DFT results

Crystal & Symmetry & Case & Theory & Result & lab value \\
\hline
LuFe2Ga2Al & P6/mmm & - & DFT (PBE) & a 8.976 Å; c-axis lattice parameter 4.082 Å & - \\
calcite (CaCO3) & - & - & DFT (PBEsol) & a 5.007 Å; c-axis lattice parameter 16.86 Å; density 2.725 g/cm³; mean nearest-neighbor separation 1.506 Å & a = 4.989, c = 17.08 Å (calcite, X-ray powder diffraction), density = 2.71 g/cm³ (trigonal (marble)) \\
C14 ZrOs2 & - & P = 4.5 GPa & DFT (PBE) & a 5.197 Å; c-axis lattice parameter 8.552 Å; density 15.66 g/cm³; mean nearest-neighbor separation 2.706 Å & ZrOs2 (C14, P63/mmc) at ambient pressure: a = 5.219, c = 8.538 Å \\
Sc4RuNi6Al6 & Im-3m & - & DFT (PBE) & a 7.972 Å & - \\
Ni2P3O10 & P21/m & - & PBE+U & a 4.688 Å; cell length b 8.409 Å; c-axis lattice parameter 9.011 Å; lattice angle β of the conventional cell 98.20 deg & - \\
TiV2NbO8 & Cmm2 & - & DFT (PBEsol) & a 6.503 Å; cell length b 6.554 Å; c-axis lattice parameter 5.851 Å; density 4.936 g/cm³; mean nearest-neighbor separation 1.909 Å; minimum first-shell distance around V 1.852 Å & - \\
KCrOF3 & Pbam & - & PBE+U & a 8.616 Å; cell length b 11.29 Å; c-axis lattice parameter 3.917 Å & - \\
LiScAs2O7 & C2 & -2.4% uniaxial strain parallel to [100] & DFT (PBEsol) & a 6.603 Å; cell length b 8.633 Å; c-axis lattice parameter 4.915 Å; density 3.832 g/cm³; mean nearest-neighbor separation 1.760 Å; minimum first-shell distance around Li 2.057 Å & LiScAs2O7 (C2): a = 6.79, b = 8.532, c = 4.845 Å (single crystal, 293 K, single-crystal X-ray diffraction, on the paper's own axes) \\
ScInGa2O6 & R3 & - & DFT (PBE) & a 5.280 Å; c-axis lattice parameter 14.01 Å; density 5.820 g/cm³; mean nearest-neighbor separation 1.990 Å; minimum first-shell distance around Ga 1.959 Å; largest Ga–ligand distance in the first coordination shell 2.155 Å & - \\
SrMn2As2 & P-3m1 & - & DFT (PBEsol) & a 4.122 Å; c-axis lattice parameter 7.184 Å; density 5.456 g/cm³; mean nearest-neighbor separation 2.529 Å & a = 4.29, c = 7.24 Å (trigonal, corrugated honeycomb Mn layers, single crystal, 5 K, single-crystal neutron diffraction) \\
PtCuSn2 & Pnnm & - & DFT (PBE) & a 5.301 Å; cell length b 7.109 Å; c-axis lattice parameter 4.252 Å; density 10.28 g/cm³; mean nearest-neighbor separation 2.683 Å; minimum first-shell distance around Pt 2.651 Å & - \\
CrTiCN & Cm & +2.4% (001) biaxial strain & DFT (PBEsol) & a 5.183 Å; cell length b 3.062 Å; c-axis lattice parameter 4.997 Å; density 5.634 g/cm³; mean nearest-neighbor separation 2.079 Å; minimum first-shell distance around Cr 2.052 Å & - \\